DFT results

| Formula | Symmetry | System | Theory | Remark | Theoretical band gap E_g [eV] | observed |
|---|---|---|---|---|---|---|
| ordered Hf0.5Zr0.5O2 | Pmmn | - | PBEsol | - | 4.17 | - |
| Mo3FeAl2 | P4mm | - | PBEsol | - | 0.00 | - |
| PdAg2(001) surface | Immm | d_slab = 17.3 Å | revPBE | - | 0.00 | - |
| trigonal LiNbO3 | - | - | HSE06@PBE | - | 5.47 | band gap 4.0 eV (approximate) |
| Al6As4SbP | Cm | - | HSE06@PBE | - | 1.91 | - |
| hexagonal LaCl3 | - | - | r2SCAN | - | 4.44 | optical gap 6.53 eV (10 K, luminescence excitation spectrum) |
| CuP2(001) surface | P2_1/c | d_slab = 3.4 Å | PBE | - | 0.00 | bulk CuP2 (P21/c): band gap 1.51 eV (optical absorption edge at room temperature) |
| Ti2STeSe2 | - | sheet | LDA | - | 0.00 | - |
| δ-AuSn(10-10) surface | P6_3/mmc | d_slab = 3.8 Å | PBE | - | 0.00 | bulk AuSn (B8_1, P63/mmc): band gap 0 eV (a metal, no gap) |
| Sb2Se3 | Pnma | sheet, 2 layers | PBE+D3(BJ) | - | 0.74 | bulk Sb2Se3 (orthorhombic, Pnma): band gap 1.2 eV |
| CsO3Cl(100) surface | Pmn2_1 | d_slab = 16.4 Å | r2SCAN | - | 5.75 | - |
| Ni2InSb | Pmn2_1 | - | AM05 | - | 0.00 | - |
| Rh2CdPbGe2 | Cm | - | PBE | - | 0.00 | - |
| Cd4ZnSe5 | Cm | - | HSE06@PBE | - | 1.50 | - |
| IrGa3(100) surface | P4_2/mnm | d_slab = 13.0 Å | r2SCAN | - | 0.00 | - |
| LiH | Fm-3m | (110) surface, 12.6 Å film | PBE+D4 | - | 3.08 | - |
| GeSe2 | P3_121 | - | HSE06@PBE | - | 1.73 | GeSe2 (amorphous): optical gap 2.18 eV (298 K, Tauc gap) |
| hexagonal Ni2P | - | - | r2SCAN | - | 0.00 | band gap 0 eV (metallic, no gap) |
| Hf5ZrNi3Pt3Ge6 | Pmm2 | - | r2SCAN | - | 0.45 | - |
| ordered AlSe0.5S0.5 | R3m | - | LDA | - | 1.15 | - |
| VCoSi(110) surface | F-43m | d_slab = 3.8 Å | PBE | - | 0.00 | - |
| AuAl(100) surface | P2_1/m | d_slab = 19.1 Å | r2SCAN | - | 0.00 | bulk AuAl (monoclinic B31, P21/m): band gap 0 eV (metallic, no gap) |
| WZ AlAs(11-20) surface | - | d_slab = 8.0 Å | PBE0@PBE | - | 2.99 | bulk AlAs (F-43m): band gap 2.16 eV |
| ZnSe | - | (10-10) film, about 10 Å thick, with S for the outermost Se | HSE06 | - | 3.06 | - |
| SnSi2O6 | C2 | - | HSE06 | - | 5.09 | - |
| CdTaVO6(010) surface | Cm | d_slab = 7.4 Å | PBE | - | 2.41 | - |
| HfSiO4 | F-43m | - | LDA | - | 4.69 | HfSiO4 (amorphous): band gap 6.0 eV |
| H4NF(10-10) surface | P6_3mc | d_slab = 3.8 Å | PBEsol | doubtful | 9.66 | - |
| MoCo | - | (101) film, about 8 Å thick ({111} on the underlying cubic axes), with Ir for the outermost Co | PBEsol | - | 0.00 | - |
| ordered Mg0.6Zn0.4O | Immm | - | r2SCAN | - | 2.99 | - |
| Be2CdZnTe3Se | Cm | (010) surface, 4.1 Å film | LDA | - | 2.80 | - |
| wurtzite BAs | P6_3mc | - | HSE06@PBE | - | 1.76 | BAs (cubic, F-43m): band gap 1.81 eV |